Calculated properties

With HSE06, we obtain for a substitutional Al impurity at the Zn site (site 5 of 5) in ordered Cd0.375Zn0.625O (space group P3m1, No. 156) (substitution level 1/15) a computed widest gap near the Fermi level of 0.776 eV and a computed gap between filled and empty levels of 0.000 eV.
Calculations on a neutral Te vacancy defect (site 2 of 2) in ordered CdS0.2Te0.8 (space group I-4m2, No. 119) (30-site supercell) with PBEsol yield a computed widest gap near the Fermi level of 0.911 eV and a computed gap between filled and empty levels of 0.911 eV.
Calculations on Te substituting for Lu in M'-LuTaO4 (space group P2/c) (1 in 4) with mBJ yield a computed widest gap near the Fermi level of 3.589 eV and a computed gap between filled and empty levels of 0.037 eV.
Calculations on a substitutional Rh impurity at the Zr site in cubic BaZrO3 (space group Pm-3m, No. 221) (substitution level 1/7) with B1WC yield a computed widest gap near the Fermi level of 2.362 eV, a computed gap between filled and empty levels of 1.378 eV, a net spin moment of the cell of 1 μB and a largest spin moment on one atom of 0.678 μB. Experiment gives undoped BaZrO3 (cubic perovskite, Pm-3m) a band gap of 5.3 eV.
Calculations on a neutral Se vacancy defect (next to 1 Cd and 3 Hg) in Cd5HgS3Se3 (space group P3m1, No. 156) (48-site supercell) with HISS+SOC (remark: doubtful: the k-points may have missed a band edge, or a crossing of bands) yield a computed widest gap near the Fermi level of 1.297 eV and a computed gap between filled and empty levels of 1.297 eV.
With HSE06, we obtain for a neutral Hf vacancy defect in AgInHfS4 (space group Imma, No. 74) (56-site supercell) (remark: doubtful: the run may have ended in a false, metastable or unconverged electronic or spin state) a computed widest gap near the Fermi level of 1.551 eV and a computed gap between filled and empty levels of 0.000 eV.
Calculations on a substitutional S impurity at the N site in tetragonal ADA (H6AsNO4) (substitution level 1/4) with HSE06 (remark: doubtful: the cell's symmetry or starting geometry may have kept it from a lower structure) yield a computed widest gap near the Fermi level of 1.976 eV, a computed gap between filled and empty levels of 1.440 eV and a largest spin moment on one atom of 0.162 μB.
With HSE06, we obtain for AgPbSeF (space group P4/nmm) a computed widest gap near the Fermi level of 1.970 eV and a computed gap between filled and empty levels of 1.970 eV.
Calculations on a substitutional Ga impurity at the Ag site in orthorhombic AgAlO2 (25% Ga substitution) with HISS yield a computed widest gap near the Fermi level of 2.363 eV and a computed gap between filled and empty levels of 2.363 eV. Measurements on undoped AgAlO2 (Pna21) find a band gap of 2.95 eV (powder).
Calculations on Sr2HfSnO6 (space group P21/c) with GW (G₀W₀@PBEsol) yield a computed widest gap near the Fermi level of 5.843 eV and a computed gap between filled and empty levels of 5.843 eV.
Calculations on S substituting for O (site 2 of 2) in Sr5CaO6 (space group C2/m) (1 in 24) with evGW@r2SCAN yield a computed widest gap near the Fermi level of 5.200 eV and a computed gap between filled and empty levels of 5.200 eV.
With PBEsol, we obtain for ordered Mg0.75Cd0.25S (space group P-43m, No. 215) a computed widest gap near the Fermi level of 2.615 eV and a computed gap between filled and empty levels of 2.615 eV.